Simulation summary

Formula	Symmetry	System	measured	Method	Volume [Å³ per atom]
Rb2KInF6	P42/mmc	-	Rb2KInF6 (Fm-3m): volume = 18.78 Å³/atom (298 K, diffraction)	DFT-r2SCAN	23
CoLiCs2F6	P-3m1	-	-	r2SCAN+rVV10	16
Cr5NaSe8	C2/m	-	-	DFT-r2SCAN	22
TaSrO2N	P4/mbm	-	-	DFT-r2SCAN	13
ordered Cs0.6Na0.2Li0.2F	Cm	-	-	r2SCAN0	20
SnPbO3	R-3	-	SnPbO3 (Fd-3m): volume = 15.39 Å³/atom (diffraction)	r2SCAN+rVV10	16
NaBaFe2O6	R-3m	-	-	r2SCAN+U	12
Nb3CuS6	Cmc21	spin-unpolarized	-	r2SCAN+rVV10	19
Mg2RuZn	Fm-3m	-	-	DFT-r2SCAN	15
SnCs3F5	I4cm	-	-	DFT-r2SCAN	25
Tl2PtC4N4	P-1	-	Tl2PtC4N4 (P21/c): volume = 19.66 Å³/atom (diffraction)	DFT-r2SCAN	19
Fe2AcGe2	I4/mmm	-	-	DFT-r2SCAN	20
L10 CdPt	-	-	-	DFT-r2SCAN	17
Mn3NaO6	C2/m	-	-	DFT-PBE	13
Na2IrF6	P-31m	-	-	DFT-r2SCAN	13
Be5Ni	F-43m	spin-unpolarized	-	DFT-r2SCAN	8